crystal  symmetry  case  theory  remark  theoretical smallest valence-to-conduction band gap at the same k-point [eV]  observed
K4SiGeSb4  I222  -  ωB97X  doubtful: the k-points may have missed a band edge, or a crossing of bands  5.037  -
CdZn3SeTe3  Pmm2  lattice parameters set to MgZn3SeTe3 values  HSE06 hybrid DFT  -  1.962  -
rock-salt MgSe  -  +2.4% strain along the [001] axis, no transverse cell relaxation  TASK  -  4.903  unstrained MgSe (zinc blende, F-43m): band gap 4.05 eV (300 K)
cubic antiperovskite Mg3NSb  -  at 10 GPa  WC  -  0.923  Mg3NSb (Pm-3m): smallest direct gap 1.3 eV (film, 295 K, optical absorption onset)
rhombohedral KNbO3  -  -  HSE06 hybrid DFT  -  4.837  -
Sr2CuInO3S  P4/nmm  +1.6% (001) biaxial strain  r2SCAN meta-GGA  -  1.146  unstrained Sr2CuInO3S (P4/nmm): band gap 2.29 eV (powder, diffuse reflectance)
KRhSe2  P-3m1  lattice parameters set to KRhS2 values  HSE06 hybrid DFT  -  2.203  -
Sc4Te3SeS3  C2  -  HSE06 hybrid DFT  -  1.740  -